DFT results

Within DFT (r2SCAN), CaNpO4 (C2/m) is found to have an atomic volume of 12.7 Å3/atom.
Within DFT (r2SCAN), the calcium gold nitride Ca8Au2N3 (C2/m) is found to have an atomic volume of 24.1 Å3/atom.
Within DFT (r2SCAN), K6InSn2 intermetallic (R-3m) is found to have an atomic volume of 43.1 Å3/atom.
Eu2NiPdGa4 intermetallic (Amm2) was studied in DFT (r2SCAN), where its atomic volume equals 19.7 Å3/atom.
Within r2SCAN+rVV10, the magnesium cadmium bromide Mg2CdBr6 (P-31m) is found to have an atomic volume of 27.3 Å3/atom.
Within DFT (r2SCAN), the lanthanum rhodium iridium silicide La2RhIr3Si4 (P-4m2) is found to have an atomic volume of 17.6 Å3/atom.
Within r2SCAN+rVV10, the barium arsenide Ba5As4 (Cmce) is found to have an atomic volume of 34.5 Å3/atom.
Ta5VFe4 intermetallic (P4/mmm) was studied in DFT (r2SCAN), where its atomic volume equals 14.6 Å3/atom.
LaPtIn3 (I4mm) was studied in DFT (r2SCAN), where its atomic volume equals 24.9 Å3/atom.
Pb2As2O5 (P2_1/c) was studied in DFT (r2SCAN), where its atomic volume equals 17.8 Å3/atom. Experiment gives it a volume of 17.26 Å³/atom (diffraction).
the copper indium hafnium selenide CuInHfSe3 (Cmcm) was studied in DFT (r2SCAN), where its atomic volume equals 23.3 Å3/atom.
Within DFT (r2SCAN), VMnCoRu intermetallic (F-43m) is found to have an atomic volume of 12.8 Å3/atom.
NaLuP2S6 (P-1) was studied in DFT (r2SCAN), where its atomic volume equals 22.3 Å3/atom. In experiments on NaLuP2S6 (P-1), the volume is 21.83 Å³/atom (298 K, diffraction).
Within r2SCAN+U+rVV10, K2TlTiBr6 (P-1) is found to have an atomic volume of 34.0 Å3/atom.
SrPtSn2 intermetallic (P2_1/m) was studied in DFT (r2SCAN), where its atomic volume equals 26.3 Å3/atom.
Within r2SCAN+rVV10, the lanthanum scandium bismuth antimonide La2Sc2BiSb (I4mm) is found to have an atomic volume of 29.3 Å3/atom.